ZrHf7Si8 (Pmmm)
functional: rSCAN
density of states within about 0.4 eV of the Fermi level: 0.462 states/eV per atom

Ag5In3Sb4 (Pmm2), -0.8% biaxial strain in the (001) plane
functional: revPBE
density of states within about 0.4 eV of the Fermi level: 0.369 states/eV per atom

VMoGe4 (P21/m)
functional: DFT-LDA
density of states within about 0.4 eV of the Fermi level: 0.436 states/eV per atom

Ge11Sn3 (Cm)
functional: DFT-LDA
density of states within about 0.4 eV of the Fermi level: 0.059 states/eV per atom

PdNiAuZn (F-43m)
functional: SCAN
density of states within about 0.4 eV of the Fermi level: 0.607 states/eV per atom

Pd8Pb3Si (P-6m2)
functional: SCAN
density of states within about 0.4 eV of the Fermi level: 0.455 states/eV per atom

CoNi4Si10 (R-3m)
functional: revPBE
density of states within about 0.4 eV of the Fermi level: 0.249 states/eV per atom

ZnBi (Pbca), +1.5% biaxial strain in the (001) plane
functional: DFT-LDA
density of states within about 0.4 eV of the Fermi level: 0.128 states/eV per atom
energy relative to the unstrained cell: 3.296 meV/atom
mean in-plane stress, positive in tension: 1.287 GPa

MnPbO3 (R3c)
functional: DFT (PBEsol)
remark: not the ground state
density of states within about 0.4 eV of the Fermi level: 0.286 states/eV per atom
spin polarisation near the Fermi level: 73.05 %
largest spin moment on one atom: 2.812 μB

Sn4Ge7Si (P3m1), -1.6% biaxial strain in the (0001) plane
functional: optB88-vdW
density of states within about 0.4 eV of the Fermi level: 0.147 states/eV per atom

TiV2TaO8 (Pm), on the lattice of TiNb2TaO8
functional: DFT (PBE)
density of states within about 0.4 eV of the Fermi level: 0.311 states/eV per atom
spin polarisation near the Fermi level: 99.05 %
largest spin moment on one atom: 1.448 μB

Ti3AlC2 (P63/mmc), -1.5% uniaxial strain along [0001]
functional: r2SCAN meta-GGA
density of states within about 0.4 eV of the Fermi level: 0.281 states/eV per atom

iron digermanide (Fmmm), +3% shear strain between [100] and [001]
functional: DFT (PBE)
density of states within about 0.4 eV of the Fermi level: 0.451 states/eV per atom
largest spin moment on one atom: 1.274 μB
lab value: unstrained FeGe2 (I4/mcm): ordered moment 1.2 μB (for Fe)

Nb3CN2 (C2/m), -1.5% biaxial strain in the (001) plane
functional: DFT (PBEsol)
density of states within about 0.4 eV of the Fermi level: 0.418 states/eV per atom
energy relative to the unstrained cell: 9.637 meV/atom
mean in-plane stress, positive in tension: -9.193 GPa

Sr2Au3Sb3O8 (R32), on the lattice of Ba2Au3Sb3O8
functional: DFT (PBE)
density of states within about 0.4 eV of the Fermi level: 0.382 states/eV per atom

RhCo (Fd-3m)
functional: DFT-LDA
density of states within about 0.4 eV of the Fermi level: 1.485 states/eV per atom
spin polarisation near the Fermi level: -11.78 %
largest spin moment on one atom: 1.574 μB

TiPt4Te6Se4 (P3m1)
functional: rev-vdW-DF2
density of states within about 0.4 eV of the Fermi level: 0.389 states/eV per atom

MoFeNi2P2 (Amm2)
functional: DFT (PBEsol)
density of states within about 0.4 eV of the Fermi level: 0.662 states/eV per atom
spin polarisation near the Fermi level: -30.43 %
largest spin moment on one atom: 1.805 μB

Ta7Fe6 (R-3m)
functional: DFT (PBE)
density of states within about 0.4 eV of the Fermi level: 0.994 states/eV per atom
spin polarisation near the Fermi level: -10.25 %
largest spin moment on one atom: 1.315 μB

Ta5NbC6 (P-6)
functional: DFT-LDA
density of states within about 0.4 eV of the Fermi level: 0.522 states/eV per atom

Zr3Mo3C2N4 (P-3m1)
functional: r2SCAN meta-GGA
density of states within about 0.4 eV of the Fermi level: 0.451 states/eV per atom

W3ReS4Se4 (P3m1), +2% biaxial strain in the (0001) plane, other dimensions held
functional: GFN1-xTB (tight binding)
density of states within about 0.4 eV of the Fermi level: 0.225 states/eV per atom

MoReS3Se (P3m1), +3.6% biaxial strain in the (0001) plane
functional: PBE+D3(BJ)
remark: doubtful
density of states within about 0.4 eV of the Fermi level: 0.475 states/eV per atom
spin polarisation near the Fermi level: 12.07 %

Zr4Cr2C3N3 (P4mm), spins ferromagnetic
functional: SCAN
remark: doubtful: the cell isn't fully relaxed
density of states within about 0.4 eV of the Fermi level: 0.518 states/eV per atom
spin polarisation near the Fermi level: 4.47 %
largest spin moment on one atom: 2.675 μB

Li2TaO2 (C2/m), on the lattice of Li2VO2
functional: DFT (PBEsol)
density of states within about 0.4 eV of the Fermi level: 0.210 states/eV per atom

AuGaS2 (P-6m2), on the lattice of AuGaSe2
functional: DFT-LDA
density of states within about 0.4 eV of the Fermi level: 0.594 states/eV per atom

GeC11 (P-6m2)
functional: rev-vdW-DF2
density of states within about 0.4 eV of the Fermi level: 0.040 states/eV per atom

Cu2SnTe3 (Cc)
functional: r2SCAN meta-GGA
density of states within about 0.4 eV of the Fermi level: 0.183 states/eV per atom

W2NbReS8 (P3m1)
functional: DFT (PBEsol)
density of states within about 0.4 eV of the Fermi level: 0.370 states/eV per atom
spin polarisation near the Fermi level: 7.53 %
largest spin moment on one atom: 0.299 μB

Hf2ZrTiSe8 (P-3m1)
functional: rev-vdW-DF2
density of states within about 0.4 eV of the Fermi level: 0.213 states/eV per atom

HfTi7Si7Ge (Pm)
functional: TPSS
density of states within about 0.4 eV of the Fermi level: 0.396 states/eV per atom

Fe3CoPd4Ni4 (Pmm2), +0.8% biaxial strain in the (001) plane
functional: DFT (PBEsol)
density of states within about 0.4 eV of the Fermi level: 0.857 states/eV per atom
spin polarisation near the Fermi level: -60.38 %
largest spin moment on one atom: 3.096 μB
energy relative to the unstrained cell: 1.474 meV/atom
mean in-plane stress, positive in tension: 2.216 GPa